Simulation summary

| compound | symmetry | case | functional | remark | result | measured |
|---|---|---|---|---|---|---|
| NiPtGeSi | Pmn2₁ | Ga_Pt, substitution level 1/8 | GGA-PBEsol | - | density of states within about 0.4 eV of the Fermi level 0.324 states/eV per atom | - |
| Pt₃TeSe₅ | Cm | neutral V_Se (site 4 of 5), cell size N_atoms = 27 | PBE+D3(BJ) | - | density of states within about 0.4 eV of the Fermi level 0.369 states/eV per atom | - |
| magnesium zinc tin oxide (MgZnSnO₄) | Pmc2₁ | - | mBJ | - | hole mass (harmonic mean over directions) 4.870 m_e | - |
| monoclinic InSe | C2/m | sheet, 2 layers | PBE+D3(BJ) | - | mean distance to the nearest neighbour 2.684 Å; height between the outermost atoms 7.912 Å; mean spacing of the layers 4.611 Å | - |
| scandium niobium silicide (ScNbSi) | Fmmm | Al_Si, Al doping level: 8.33% | r2SCAN meta-GGA | - | density of states within about 0.4 eV of the Fermi level 0.589 states/eV per atom | - |
| Hf5ZrN6 | C2/m | neutral Zr-on-Hf antisite (site 1 of 3), 36-atom cell, from the pure elements | MACE-MPA-0 (machine-learned potential) | - | formation energy 0.13 eV | - |
| (0 1 0) ordered Sn₀.₅Si₀.₅O₂ surface | P2₁/c | 4.6-Å-thick slab | HSE06 hybrid DFT | - | ionization potential 9.17 eV | - |
| ordered KCl₀.₈Br₀.₂ | R3̄m | - | PBE+D3(BJ) | - | computed widest gap near the Fermi level 4.760 eV; computed gap between filled and empty levels 4.760 eV | - |
| ordered In₀.₂Ga₀.₂Al₀.₆As | Imm2 | - | PBEsol+D3(BJ) | - | computed band gap 1.02 eV | - |
| Ti₂CN | R3̄m | neutral V_Ti (next to 3 C and 3 N), cell size N_atoms = 32 | AM05 | - | density of states within about 0.4 eV of the Fermi level 0.262 states/eV per atom | - |
| Ta2O5 | Cmmm | (010) surface, 13.0 Å film | DFT-LDA | - | computed smallest direct gap 1.920 eV | bulk Ta2O5 (Amm2): band gap 4.0 eV (powder, diffuse reflectance) |
| (1 1 0) lithium gallate surface | P4/mmm | 8.5-Å-thick slab | r2SCAN meta-GGA | - | electron affinity 4.74 eV | - |
| NiCu3Al4 | Pmmm | neutral Cu vacancy (8-fold site), 32-atom cell | GGA-PBEsol | - | mean outward shift of the defect site's first shell of neighbours -0.088 Å; largest shift of a host atom 0.100 Å | - |
| FeTeS | Pmn2₁ | - | GGA-PBEsol | doubtful: the gap is so narrow that the bands may be inverted | hole mass (harmonic mean over directions) 0.617 m_e | - |
| HgCd₂SeTe₂ | P3m1 | - | PET-OMat-S+D3(BJ) (machine-learned potential) | - | formation energy -0.29 eV per atom | - |
| ordered Hf₀.₅Ti₀.₅GeSi | F222 | - | GGA-PBEsol | - | formation energy -0.55 eV per atom | - |